Simulation summary

1. GaAl2 (space group P-3m1): SCAN volume 16.4 Å³ per atom
2. monoclinic Ge2Bi2Te5 (space group #8): PET-OMat-S (machine-learned potential) volume 34.2 Å³ per atom
3. orthorhombic WSb2 (space group #43): GGA-PBE volume 23.6 Å³ per atom
4. cubic ZrB12 (space group #225): GGA-PBEsol volume 7.7 Å³ per atom; vs lab value: volume 7.82 Å³/atom (293 K, diffraction)